Simulation summary

| formula | symmetry | system | functional | remark | result | lab value |
|---|---|---|---|---|---|---|
| rutile SnO2 | P42/mnm | interstitial Co | hybrid DFT (HSE06) | a lower state may be missing; less sure for a partly filled d or f shell; the host's gap may be too narrow; this method missed its lab check | trap level Et − Ev (3+/2+) 1.04 eV; trap depth Ec − Et (3+/2+) 1.82 eV | - |
| an isolated pair of neutral Fe and Ir atoms | - | lowest electronic state found, relative to the separate atoms | scalar-relativistic ωB97M-V | not checked against measurements | interaction energy ΔE_int at 0.3 Å 10919.2 eV; interaction energy ΔE_int at 0.35 Å 7222.0 eV; interaction energy ΔE_int at 0.4 Å 4883.4 eV; interaction energy ΔE_int at 0.45 Å 3412.7 eV; interaction energy ΔE_int at 0.5 Å 2451.8 eV; interaction energy ΔE_int at 0.6 Å 1322.0 eV | - |
| Ru(0001) with 1 ML of H in fcc sites | - | surface Ru atom (bonded to 2 H and 9 Ru; level with the adsorbate-free surface's top heavy atom; one of 2 alike) beside reacted NH2 (turned into NH3 (with H from the slab, on Ru)), adsorbed at a surface density of 0.99 × 10¹⁴ per cm² | RPBE ΔSCF on r²SCAN+rVV10 geometries | other products may be lower | Ru 3d5/2 binding energy (referenced to the Fermi level, calibrated to one measured line) 279.73 eV; XPS chemical shift of Ru 3d5/2 from the substrate component -0.27 eV | - |
| Si-terminated MnP-type RhSi(011) with an adlayer of C2H4 (axes b < a < c) | - | simulation cell of 1.58 nm² in the surface plane | r²SCAN+rVV10//rev-vdW-DF2 | not checked against measurements; a forced packing, past saturation | average adsorption energy per adsorbate at a coverage of 6.3 nm⁻² (negative if bound) -0.80 eV; average adsorption energy per adsorbate at a coverage of 7.6 nm⁻² (negative if bound) 0.10 eV | - |
| O-transfer step from adsorbed HCOOH to the Rh(211) surface, HCOOH* → CHOH* + O* | - | - | r²SCAN+rVV10//rev-vdW-DF2 | the same calculation in rev-vdW-DF2 missed its lab check; the slab's lower magnetic state isn't used | activation energy (Ea) relative to the adsorbed reactant state 0.94 eV; ETS − E(gas-phase reactant) -0.26 eV | - |
| an N dangling bond (backed by two Si) near the interface of Si2N2O on Si(001) | - | 4.6 Å into the amorphous Si2N2O from interface 1 | hybrid DFT (HSE06) | one site in one model | total spin magnetic moment (q = 0) 1 μ_B; nearest-neighbor distance of the N atom, to Si, charge state 0 1.74 Å; q_IAO(N), charge state 0 -0.78 e; Hirshfeld spin population of the most spin-polarized atom, N, charge state 0 0.73 μ_B | - |
| gas-phase ion-pair formation e⁻ + InMe2(dmp) → InMe(dmp)⁺ + CH3⁻ + e⁻ | - | dmp: 3-dimethylaminopropyl | r²SCAN-D4//ωB97X-D3(BJ) | not checked against measurements | minimum energy thermochemically required for the reaction at 0 K 7.62 eV | - |
| amorphous SiO2 surface with an OH density of 4.1 nm⁻² | - | reaction O-[C5H13O2Si]* + Mo(NtBu)2(NMe2)2 → O-Mo(NtBu)2(NMe2)* + [C5H13O2Si]NMe2 (Mo(NtBu)2(NMe2)2 = bis(tert-butylimido)bis(dimethylamido)molybdenum) at a full inhibitor layer of trimethoxy(propyl)silane (bound by Si(nPr)(OMe)3 + H* → SiC5H13O2* + CH4O; 2.8 per nm²), less one molecule per cell,, lateral cell area: 1.45 nm² | r²SCAN+rVV10 | not checked against measurements; one patch of a glass that a learned potential made; the separated products may be too high; the slab has a lower form | ΔE, separated reactants → separated products 0.66 eV | - |
| orthorhombic TiSi2 | Fddd | Co incorporated on the Si sublattice (Co_{Si}) | optB86b-vdW on r²SCAN geometries | - | atomic magnetic moment of cobalt 0.84 μ_B | - |
| Pt(111) without adsorbates | - | one impact of a neutral 14.3 eV Xe atom, polar angle of incidence 45°, impact parameters of 1.84 Å and 1.91 Å with respect to two first-layer Pt atoms, surface temperature 0 K, depth counted downward from the top host atom | r²SCAN molecular dynamics | one trajectory, not a mean | depth coordinate of the projectile at time 1.3 fs -4.30 Å; depth coordinate of the projectile at time 16.5 fs -3.80 Å; depth coordinate of the projectile at time 30.6 fs -3.34 Å; depth coordinate of the projectile at time 44.8 fs -2.88 Å; depth coordinate of the projectile at time 59 fs -2.42 Å; depth coordinate of the projectile at time 73.8 fs -1.99 Å | - |
| 4H hexagonal Ag | - | - | RPBE | - | lattice parameter a 2.9763 Å; c-axis lattice parameter 9.7494 Å | a = 2.886, c = 10 Å (diffraction) |
| CH2CCH_ads on molybdenum (111) | - | - | rev-vdW-DF2 | - | shortest interfacial C–Mo bond, adsorbate C to surface Mo 2.21 Å; longest C-H bond length in the adsorbate 1.14 Å; largest C-C bond length inside the adsorbate 1.48 Å | - |
| gas-phase dissociative electron attachment e⁻ + SiCl2(NHMe2) → SiCl2⁻ + HNMe2 | - | - | PBE0-D3(BJ)//ωB97X-D3(BJ) | not checked against measurements | minimum energy thermochemically required for the reaction at 0 K -0.05 eV | - |
| hexagonal Zr5RuSb3 | P63/mcm | r2SCAN lattice parameters and atomic positions | DFT (PBEsol) | - | average Fermi velocity 2.50 ×10⁵ m/s | - |
| zincite (ZnO) | - | P incorporated on the Zn sublattice (P_{Zn}), charge +3, C3v symmetry, local vibrational mode: the 3rd highest of 3 found about its light atoms, mostly of atoms other than the defect's P | HSE06 at r²SCAN's lattice | its lab check passed, but had no case like this; further local modes may be missing | harm. freq. 890 cm^-1 | - |
| free pair of neutral carbon and osmium atoms | - | lowest-energy state found, classical scattering from the repulsive branch, as a function of c.m. collision energy | scalar-relativistic PBE0 | not checked against measurements | momentum transfer cross-section σmt at a collision energy of 100 eV 2.54 Å²; momentum transfer cross-section σmt at a collision energy of 300 eV 1.59 Å²; momentum transfer cross-section σmt at a collision energy of 1000 eV 0.801 Å²; momentum transfer cross-section σmt at a collision energy of 3000 eV 0.376 Å² | - |
| the gas-phase oxidative addition Ir(CH2CHCH2)(CO)2 + NH3 → IrH(CH2CHCH2)(NH2)(CO)2 | - | - | transition-state theory with Eckart tunneling on PW6B95-D3(BJ)//ωB97X-D3(BJ) | the same calculation in ωB97M-V missed its lab check on rates; may be far slower at low pressure | log10 of the bimolecular rate constant in cm³/(molecule·s) at 100 °C (high-pressure limit) -34.1; log10 of the bimolecular rate constant in cm³/(molecule·s) at 200 °C (high-pressure limit) -29.8; log10 of the bimolecular rate constant in cm³/(molecule·s) at 300 °C (high-pressure limit) -26.9; log10 of the bimolecular rate constant in cm³/(molecule·s) at 400 °C (high-pressure limit) -24.8 | - |
| CCH2OH(a) → CH2C(a) + OH(a) on the cobalt (0001) surface | - | - | rev-vdW-DF2 | - | length of the breaking C-O bond in the transition state 1.86 Å; magnitude of the TS imaginary frequency with the slab atoms held fixed 444 cm^-1; q_Bader(ads) at the TS -0.76 e; E_ZPE(TS) − E_ZPE(IS) -0.08 eV | - |
| monoclinic HfO2 | P21/c | C on O's site next to Nb on Hf's site, charge -1, at a 4-fold site of O, C1 symmetry, local vibrational mode: the only one, mainly a stretch of Nb-C | DFT (r2SCAN) | its lab check passed, but had no case like this | harm. freq. 916 cm^-1; harmonic LVM frequency (defect carbon as ¹³C instead of ¹²C) 887 cm^-1 | - |
| the second transition state in the aqueous oxidation of the In-Sb bond of InCl2(H2O)-SbH2 (a cluster model of InSb) by H2O2 | - | 3 further explicit waters, etchant at 1 mol/L, multistep oxidation; at this point: 2 H transfers | ωB97M-V/SMD//B3LYP-D4 | - | Wiberg bond order between the central In and the leaving Sb 0.67; charge of the central In in Knizia's intrinsic atomic orbital scheme 1.11 e; net atomic charge of the leaving Sb from IAO population analysis 1.05 e | - |
| pre-reaction adduct CH3CH2OH·Si(O)(OSiH3)2 that goes on to form Si(OH)(OSiH3)2(OCH2CH3) in the gas phase | - | singlet; second reactant: a molecular model of a silanone, which is an Si=O; surface modeled: silica | ωB97X-D3(BJ) | - | ΔS(298 K, 1 bar) relative to separated reactants -173.2 J/(mol K); overall charge on the first reactant's atoms by Hirshfeld (stockholder) partitioning 0.39 e | - |
| second intermediate in the aqueous cleavage of the Ge-Si bond of Ge(SiH3)(OH)2-SiH3 (a cluster model of SiGe) by HF with H3O⁺ | - | 3 further explicit waters, etchant at 1 mol/L, its parts already together, associative path; at this point: with the bond broken and a new group on the center | B3LYP-D4/C-PCM | - | internuclear distance of the scissile Ge–Si bond to the leaving group 3.859 Å; length of the new Ge-F bond 1.780 Å; entering group–reaction centre–leaving group bond angle 155 deg | - |
| gas-phase dissociative electron attachment e⁻ + ZrMeCl3 → ZrMeCl2⁻ + Cl | - | - | r²SCAN-D4//ωB97X-D3(BJ) | not checked against measurements; a ground state's spin is unsure | minimum energy thermochemically required for the reaction at 0 K 4.14 eV | - |
| cubic Y2O3 | - | Zr incorporated on the Y sublattice (Zr_{Y}), charge +1, on the Y site with 6 O at 2.25 to 2.33 Å, atom: O with 1 Zr at 2.11 Å and 3 Y at 2.32 to 2.39 Å, 2.1 Å from the defect | PBEsol ΔSCF on r²SCAN geometries | such values missed their lab check | O 1s XPS chemical shift relative to the defect-free host 0.57 eV | - |